ZnPbPAs (space group No. 24) was studied in PET-OMAD-S (machine-learned potential), where its cell volume per atom equals 24.8 Å3/atom.
A free-standing 2D crystal of GeBi₂Te₄ (isotropic in-plane strain of +2%) was studied in DFT-PBE (remark: doubtful: the gap is so narrow that the bands may be crossed or inverted), where its theoretical minimum direct band gap equals 0.453 eV.
GaAlPSb (space group R3m) was studied in DFT-PBE, where its cell volume per atom equals 25.4 Å3/atom.
Within DFT (LDA), zinc-blende BP (space group F-43m) (+3% biaxial strain in the (001) plane) is found to have a lowest q = 0 optical phonon frequency ν_opt (minus sign if imaginary) of 786.8 1/cm.
Within PET-MAD-S 1.6 (machine-learned potential), yttrium orthoaluminate (space group No. 167) (+2% biaxial strain parallel to (0001)) is found to have a cell volume per atom of 10.4 Å3/atom. In the lab, unstrained YAlO3 (P63/mmc) shows a volume of 12.34 Å³/atom (diffraction).
GeSiO4 (space group Cc) (+1.6% biaxial strain in the (001) plane) was studied in revPBE, where its cell volume per atom equals 16.1 Å3/atom.
Sr3Ti2HfO9 (space group P4/mmm) (+2.25% biaxial strain in the (001) plane) was studied in DFT-PBE, where its effective mass of electrons equals 0.69 mₑ.
Within WC, TaNbC (space group No. 11) is found to have a N(E) within ~0.4 eV of E_F of 0.396 states/eV per atom.
Within DFT-PBE, rock-salt scandium monosulfide (space group No. 225) is found to have a Debye temperature from elastic constants of 487.0 K.
ScBiAl₂O₆ (space group No. 123) was studied in DFT (r2SCAN), where its volumetric mass density equals 6.697 g/cm^3, its mean nearest-neighbour (NN) spacing equals 1.991 Å, its lattice parameter along the a axis equals 5.221 Å, its c lattice constant equals 3.674 Å and its average distance from the Sc site to its 12 nearest neighbors equals 2.580 Å.
cubic lead hafnate was studied in DFT-PBE, where its Hill-averaged Poisson ratio equals 0.277, its longitudinal sound velocity v_l (polycrystalline) equals 5.306 km s⁻¹, its S-wave velocity of the polycrystalline material equals 2.949 km s⁻¹ and its Debye temperature from elastic constants equals 402.6 K.
ordered In₀.₂Ga₀.₈Sb (space group No. 160) was studied in DFT (r2SCAN), where its volumetric mass density equals 5.521 g/cm^3, its mean nearest-neighbour (NN) spacing equals 2.671 Å, its lattice parameter along the a axis equals 4.401 Å, its c lattice constant equals 53.94 Å and its average distance from the Ga site to its 4 nearest neighbors equals 2.676 Å.
cubic SrVO3 (space group Pm-3m) (spins ferromagnetic) was studied in PW91 (remark: doubtful), where its maximum spin magnetic moment on a single atom equals 0.283 μB.
Ni₄AlAs₃ (space group No. 187) (-0.5% strain applied along the [0001] axis) was studied in DFT-PBE, where its N(E) within ~0.2 eV of E_F equals 0.551 states/eV per atom.
Within MACE-MPA-0 (machine-learned potential), ScZnAlO₄ (space group No. 160) (under biaxial strain of -3% in the (0001) plane, other dimensions fixed) (remark: without LO-TO splitting) is found to have a highest phonon wavenumber at q = 0 (without LO–TO splitting) of 700 1/cm.
Si₂CSn (space group No. 25) was studied in PET-OMAD-S (machine-learned potential), where its formation energy per atom equals 0.44 eV/atom.
c-silicon (under 3 GPa) was studied in CHGNet 0.3.0 (machine-learned potential), where its isotropic shear modulus μ (Hill approximation) equals 55.19 GPa, its E_VRH equals 144.3 GPa, its C11 equals 183.5 GPa, its C12 equals 95.56 GPa, its C44 equals 64.27 GPa and its Hill-averaged Poisson ratio equals 0.307. In the lab, Si (Fd-3m) at ambient pressure shows a shear modulus of 64.1 GPa and a Young's modulus of 170 GPa (single crystal, LSI chip). In the lab, Si (cubic, Fd-3m) at ambient pressure shows a C11 of 166 GPa (single crystal, 298 K), a C12 of 64 GPa (single crystal, 298 K, adiabatic), a C44 of 79.6 GPa (single crystal, 298 K) and a Poisson's ratio of 0.28.
hafnium(IV) nitride (space group No. 220) (+0.8% biaxial strain parallel to (001)) was studied in DFT-PBEsol, where its E_strained − E_unstrained equals 0.304 meV/atom and its mean in-plane stress (negative in compression) equals 0.481 GPa.
Within DFT-PBEsol, ordered Mg₀.₅Zn₀.₅O (space group No. 8) (+1% biaxial strain parallel to (010)) is found to have a distance from Zn to its farthest first-shell neighbor of 2.004 Å and a strain perpendicular to the (010) plane of -1.031 %.
ferrite (iron) was studied in DFT (r2SCAN), where its N(E) within ~0.2 eV of E_F equals 0.749 states/eV per atom, its mean Fermi speed equals 4.411 10⁵ m/s, its spin polarisation in the vicinity of the Fermi level equals -67.59 %, its isotropic shear modulus μ (Hill approximation) equals 66.58 GPa, its E_VRH equals 177.7 GPa and its C11 equals 227.3 GPa. When it is measured, the shear modulus is 82 GPa (polycrystal, electrolytic), the Young's modulus is 197 GPa (298 K) and the C11 is 233 GPa (single crystal, 293 K).
Cu₂CdSiSe₄ (space group No. 82) (+1.5% strain along the [001] axis, no transverse cell relaxation) was studied in DFT-PBEsol, where its mean nearest-neighbour (NN) spacing equals 2.389 Å, its shortest Cu–neighbor distance in the first coordination shell equals 2.397 Å and its distance from Cu to its farthest first-shell neighbor equals 2.433 Å.
Within r2SCAN+rVV10, ordered In₀.₂₅Ga₀.₂₅Al₀.₅N (space group No. 1) (remark: doubtful: it includes the strain energy of another functional's geometry) is found to have a configurational energy (I4̄ ordering taken as zero) of 5.909 meV/atom.
NaCl-type strontium sulfide (+3.6% biaxial strain parallel to (110)) was studied in PBE+D3, where its E_strained − E_unstrained equals 21.20 meV/atom and its mean in-plane stress (negative in compression) equals 3.255 GPa.
Sn₂HF (space group No. 115) (under 6 GPa) was studied in DFT-PBEsol, where its cell volume per atom equals 16.5 Å3/atom.